Calculations on KTlCdHfS4 in I222 with r²SCAN yield a volume per atom of 25.8 Å³/atom.
With rev-vdW-DF2, we obtain for La2GeI2 in R-3m (at a pressure of 4 GPa) a volume per atom of 33.2 Å³/atom. Experimentally, La2GeI2 (R-3m) at ambient pressure has a volume of 37.51 Å³/atom (diffraction).